DFT results

crystal & space group & system & functional & remark & highest Γ-point phonon frequency [1/cm] & lab value \\
\hline
rhombohedral ordered AlP$_{0.5}$As$_{0.5}$ & No. 160 & under biaxial strain of -2.4% in the (0001) plane & GFN1-xTB (tight binding) & without LO-TO splitting & 416 & - \\
trigonal palladium ditelluride & No. 164 & under biaxial strain of -1% in the (0001) plane & GGA-PBE & without LO-TO splitting & 180 & - \\
cubic IrIn & No. 221 & under biaxial strain of +1% in the (001) plane & PET-OMat-S (machine-learned potential) & without LO-TO splitting & 153 & - \\
tetragonal NiCuAl$_2$ & No. 123 & under biaxial strain of +2.4% in the (001) plane & PW91 & without LO-TO splitting & 372 & - \\
monoclinic InScO$_3$ & No. 12 & - & GGA-PBEsol & without LO-TO splitting & 649 & - \\
tetragonal Pd$_2$NiSi$_6$ & No. 139 & - & GGA-PBEsol & without LO-TO splitting & 355 & - \\
WSTe & R3m & - & PBE+D3(BJ) & without LO-TO splitting & 392 & - \\
tetragonal ordered Sc$_{0.5}$Ga$_{0.5}$N & No. 123 & - & GGA-PBEsol & without LO-TO splitting & 552 & - \\
hexagonal W$_5$Mo$_2$N$_7$ & No. 187 & - & PET-OMat-S (machine-learned potential) & without LO-TO splitting & 473 & - \\
trigonal ScCu$_2$InO$_4$ & No. 164 & - & PBE+U+D3(BJ)-ATM & without LO-TO splitting & 707 & - \\
tetragonal TaVN & No. 129 & - & PET-OMAD-S (machine-learned potential) & without LO-TO splitting & 575 & - \\
Sn2GeSiO8 & Cmm2 & - & GGA-PBE & without LO-TO splitting & 783 & - \\
tetragonal zirconium oxide sulfide & - & -2% [110] uniaxial strain & GGA-PBEsol & without LO-TO splitting & 599 & - \\
hexagonal LiCaP & No. 189 & - & GGA-PBEsol & without LO-TO splitting & 399 & - \\
wurtzite CdTe & P63mc & - & MACE-MPA-0 (machine-learned potential) & without LO-TO splitting & 131 & CdTe (F-43m): highest zone-centre phonon = 141 cm⁻¹ (Raman scattering) \\
rhombohedral ordered Hg$_{0.5}$Zn$_{0.5}$Se$_{0.5}$Te$_{0.5}$ & No. 160 & under biaxial strain of -1% in the (10-10) plane & GGA-PBEsol & without LO-TO splitting & 180 & - \\